Simulation summary

Calculations on SnGeSiO6 in Cc with SevenNet-0 (machine-learned potential) yield a formation energy from the elements of -2.00 eV atom⁻¹.
Calculations on PtTiS2Se2 in C2/m with r²SCAN+rVV10 (remark: doubtful: it includes the strain energy of another functional's geometry) yield a formation energy from the elements of -0.85 eV atom⁻¹.
With PBE0@PBE, we obtain for Ga3AlO6 in R3 (+2% biaxial strain in the (0001) plane) a calculated energy gap of 4.99 eV. As measured, Al0.5Ga1.5O3 (alloy, monoclinic beta, C2/m) has a band gap of 5.15 eV (film, XPS energy loss onset).
With DFT-PBEsol, we obtain for Ba2FeNbO6 in P4/mmm (-2% biaxial strain in the (001) plane) a cell length a of 3.914 Å, a unit-cell edge length c of 8.445 Å, a theoretical density of 6.667 g/cc, an average distance from each atom to its closest neighbor of 2.121 Å, a shortest bond length from Nb to its first coordination sphere of 1.957 Å and a largest Nb–ligand distance in the first coordination shell of 1.977 Å.
Calculations on Cr3B4 in Immm (biaxially strained by +3% in the (100) plane) with DFT-PBEsol yield a largest B–ligand distance in the first coordination shell of 1.790 Å and a lattice strain perpendicular to the (100) planes of -1.915 %.
With DFT-PBEsol, we obtain for a sheet of HfSTe (+0.75% biaxial strain in its plane) (remark: without LO-TO splitting) a maximum zone-center phonon frequency (no LO-TO splitting) of 301 cm^-1.
With MACE-MPA-0 (machine-learned potential), we obtain for Ca3NSb in Pm-3m a lowest q = 0 optical phonon frequency ν_opt (minus sign if imaginary) of 112.9 cm^-1.
Calculations on In2IrLi in Fm-3m with BLYP yield a cell volume per atom of 18.5 Å³ per atom. Experimentally, it has a volume of 16.88 Å³/atom (diffraction).
Calculations on SnSi5C6 in C2 (at 15 GPa) with PET-OMat-S (machine-learned potential) yield a cell volume per atom of 10.6 Å³ per atom.
With MACE-MPA-0 (machine-learned potential), we obtain for NbTaSe5 in Imma a formation energy from the elements of -0.44 eV atom⁻¹.
With DFT (LDA), we obtain for CdCl2 in Pnnm a cell volume per atom of 23.0 Å³ per atom. Experimentally, CdCl2 (R-3m) has a volume of 24.94 Å³/atom (diffraction).
Calculations on VMoS4 in P-6m2 (biaxially strained by +3% in the (0001) plane) with PBE+D3(BJ) yield a lattice strain perpendicular to the (0001) planes of -0.993 %.